First-principles data

Calculations on trigonal RbAgI₂ in P3̄m1, trigonal (under 4 GPa) with DFT (PBE) yield a volume of 33.4 Å³/atom.
Calculations on tetragonal LaVZn₂ in P4/mmm, tetragonal with DFT (PBE) (remark: not the ground state) yield a mean Fermi velocity of 2.419 10⁵ m/s, a spin polarisation near the Fermi level of -0.31 % and a largest spin moment on one atom of 1.917 μB.
Experiment gives CdTe (cubic, F-43m) a bulk modulus of 42.4 GPa (298 K). Calculations on cinnabar-type CdTe in P3121 with DFT (PBE) yield a bulk modulus of 39 GPa.
Calculations on In4ISe2S in Cm (at 1 GPa) with LDA (VWN) yield a density of states within about 0.2 eV of the Fermi level of 0.458 states/eV per atom.
Calculations on rhombohedral CaPb₃S₂Se₂ in R3̄m, rhombohedral with DFT (PBE) yield a formation energy of -0.91 eV/atom.
Calculations on orthorhombic Pt₃Cu₄Al₅ in Cmm2, orthorhombic with SevenNet-0 (machine-learned potential) (remark: doubtful: it relaxed to a cell whose proportions differ from the given one's by over 8%) yield a formation energy of -0.34 eV/atom.
With DFT-LDA, we obtain for SnSi2 in I-4m2 a lowest optical phonon at the zone centre (negative if imaginary) of 67.94 cm⁻¹.
With DFT (PBEsol), we obtain for rhombohedral Sc₃AlO₆ in R3, rhombohedral a volume of 10.7 Å³/atom.
With DFT (PBEsol), we obtain for orthorhombic MnCo₂Ni in Pmma, orthorhombic (uniaxial [010] strain of +2%) a density of states within about 0.2 eV of the Fermi level of 1.683 states/eV per atom, a spin polarisation near the Fermi level of 13.71 % and a largest spin moment on one atom of 2.300 μB.
Calculations on monoclinic Sc₂In₃AlN₆ in Cm, monoclinic (-3.6% biaxial (001) strain at constant perpendicular cell length) with DFT (PBE) yield a calculated smallest direct gap of 1.609 eV.
Calculations on tetragonal Ba₂ZrTiO₆ in P4/mmm, tetragonal (+1% biaxial (100) strain at constant perpendicular cell length) with PET-MAD-S 1.6 (machine-learned potential) yield an energy relative to the unstrained cell of 3.284 meV/atom and a mean in-plane stress, positive in tension of 3.709 GPa.
With r2SCAN meta-GGA, we obtain for trigonal GaBBi₂ in P3m1, trigonal a density of states within about 0.2 eV of the Fermi level of 0.191 states/eV per atom and a mean Fermi velocity of 4.254 10⁵ m/s.
Calculations on rhombohedral YAlO₃ in R3̄c, rhombohedral (uniaxial [0001] strain of -3.6%) with GW (G0W0@PBE) yield a calculated smallest direct gap of 6.873 eV.
With DFT (PBEsol), we obtain for monoclinic ZrRuGe₂Si₂ in C2, monoclinic a mean distance from the Ru site to its 10 nearest neighbours of 2.729 Å.
Calculations on monoclinic Fe₂CoNi in P2/m, monoclinic with DFT-LDA yield a density of states within about 0.2 eV of the Fermi level of 1.112 states/eV per atom, a spin polarisation near the Fermi level of -61.23 % and a largest spin moment on one atom of 2.526 μB.
With DFT-LDA, we obtain for tetragonal Pt₃Ni₃Sn₂ in P4̄m2, tetragonal (lattice fixed to that of Pt₃Ni₃Pb₂) (remark: doubtful) a density of states within about 0.2 eV of the Fermi level of 0.406 states/eV per atom.
With rev-vdW-DF2, we obtain for zinc-blende GaSb in F-43m (+3% uniaxial strain along [111], other dimensions held) an energy relative to the unstrained cell of 7.506 meV/atom and a uniaxial stress, positive in tension of 2.525 GPa.
With DFT (PBEsol), we obtain for pyrochlore La2Ti2O7 in Fd-3m (-1% biaxial strain in the (001) plane) (remark: without LO-TO splitting) a highest zone-center phonon of 725 cm-1.
With DFT (PBE), we obtain for monoclinic WMo₃N₄ in P2/m, monoclinic (uniaxial [010] strain of +2%) a lattice constant a of 4.921 Å, a lattice constant b of 2.915 Å, a lattice constant c of 5.689 Å, a density of 10.74 g/cm³, a mean distance to the nearest neighbour of 2.179 Å and a shortest distance from W to its first shell of neighbours of 2.172 Å.
With DFT (PBE), we obtain for trigonal GaB₂N₂P in P3m1, trigonal a bulk modulus of 194 GPa.
Calculations on tetragonal LiCdH₂ in P4/mmm, tetragonal (under 5 GPa) with r²SCAN+D3(BJ) yield a volume of 10.6 Å³/atom.
Calculations on orthorhombic B₃P₂As in Imm2, orthorhombic with DFT (PBEsol) yield a bulk modulus of 160 GPa.
With DFT (PBEsol), we obtain for orthorhombic HfZr₃O₈ in Amm2, orthorhombic (uniaxial [100] strain of +1.5%) an energy relative to the unstrained cell of 1.755 meV/atom and a uniaxial stress, positive in tension of 3.532 GPa.
Calculations on orthorhombic Co₃NiSi₈ in Pmmm, orthorhombic with LAK yield a density of states within about 0.4 eV of the Fermi level of 0.246 states/eV per atom.
Calculations on trigonal Al₃PAsSb in P3m1, trigonal with PBEsol+D3 yield a bulk modulus of 69 GPa.
Measurements on ZrCo3B2 (P6/mmm) find a = 4.863, c = 3.043 Å (diffraction). With DFT (PBEsol), we obtain for hexagonal ZrCo₃B₂ in P6/mmm, hexagonal a lattice constant a of 4.813 Å, a lattice constant c of 3.000 Å, a density of 7.993 g/cm³, a mean distance to the nearest neighbour of 2.167 Å, a shortest distance from B to its first shell of neighbours of 2.045 Å and a longest distance from B to its first shell of neighbours of 2.045 Å.
Calculations on hexagonal Ag₃Sb in P6̄m2, hexagonal with PBE+D3(BJ) (remark: doubtful: it includes the strain energy of another functional's geometry) yield an energy relative to the Pmmn structure of 125.9 meV/atom.
With DFT (PBEsol), we obtain for trigonal Mo₂S₃Se in P3m1, trigonal a density of states within about 0.2 eV of the Fermi level of 0.427 states/eV per atom.
Calculations on orthorhombic Ni₂GaSb in Pmn2₁, orthorhombic (uniaxial [001] strain of +1.2%) with DFT (PBEsol) yield a lattice constant a of 3.625 Å, a lattice constant b of 5.511 Å, a lattice constant c of 5.936 Å, a density of 8.650 g/cm³, a mean distance to the nearest neighbour of 2.419 Å and a shortest distance from Ni to its first shell of neighbours of 2.383 Å.
With MACE-MPA-0 (machine-learned potential), we obtain for monoclinic TiPt₃Si₃Ge in Pm, monoclinic a shear modulus (Hill average) of 50.31 GPa and a Young's modulus (Hill average) of 135.1 GPa.
With DFT (PBEsol), we obtain for orthorhombic In₂Al₂P₃Sb in Cmm2, orthorhombic a volume of 24.8 Å³/atom.
Calculations on tetragonal Mn₂Ir₃Au₃ in P4̄m2, tetragonal with MACE-MPA-0 (machine-learned potential) yield a bulk modulus of 184 GPa.